We ran HSE06 hybrid DFT on WNi₃Zn₂ intermetallic (P4/mmm, No. 123) and found that its calculated electronic band gap is 0.00 eV.

When CuAl5 (P-1) (on the lattice of AgAl5) is calculated with DFT (PBEsol), the calculated electronic band gap is 0.00 eV.

We ran HSE06 hybrid DFT on Sc₃Ni₆ZnIn₂ intermetallic (Immm, No. 71) and found that its calculated electronic band gap is 0.00 eV.

When francium lithium thallium chloride (Fr₂LiTl₃Cl₆) (Amm2, No. 38) is calculated with HSE06 hybrid DFT, the calculated electronic band gap is 3.87 eV.

When Al2AsSb (P-4m2) (-1% uniaxial strain along [110]) is calculated with HSE06 hybrid DFT, the calculated electronic band gap is 1.32 eV.

We ran HSE06 hybrid DFT on ScCu₄Al intermetallic (F-43m, No. 216) and found that its calculated electronic band gap is 0.00 eV.

We ran DFT (PBEsol) on MgYZn2In (I-4m2) and found that its calculated electronic band gap is 0.00 eV.

When In₄GaBP₆ (C222, No. 21) is calculated with PBEsol0+SOC, the calculated electronic band gap is 1.89 eV.

When Ga₃AsSe₃Te₃ (R3m, No. 160) is calculated with BEEF-vdW, the calculated electronic band gap is 0.00 eV.

We ran HISS+SOC on Cu₂HgTiSSe₃ (Cm, No. 8) (+1.5% shear strain between [001] and [010]) and found that its calculated electronic band gap is 1.40 eV.

When barium aluminum oxide (BaAl₂O₄) (P6₃22, No. 182) is calculated with HISS+SOC, the calculated electronic band gap is 6.43 eV. Measurements on BaAl2O4 (P63) find an optical gap of 6.5 eV (roughly, at 10 K, by ultraviolet excitation spectroscopy, on a powder).

When yttrium aluminum silicide (Y₂AlSi₂) (Immm, No. 71) (+0.5% biaxial strain in the (001) plane) is calculated with HISS, the calculated electronic band gap is 0.00 eV.

When In₂GaTe₂Se (P-3m1, No. 164) (+3% biaxial strain in the (11-20) plane, other dimensions held) is calculated with HSE06 hybrid DFT, the calculated electronic band gap is 0.00 eV.

When beryllium zinc telluride (BeZn₃Te₄) (R3m, No. 160) (+6.75% shear strain between [1-100] and [0001]) is calculated with HSE06 hybrid DFT, the calculated electronic band gap is 2.34 eV.

We ran HSE06 hybrid DFT on Zr₄CuRh intermetallic (P4/mmm, No. 123) and found that its calculated electronic band gap is 0.00 eV.

When IrCu intermetallic (Pm-3m, No. 221) is calculated with HSE06 hybrid DFT, the calculated electronic band gap is 0.00 eV.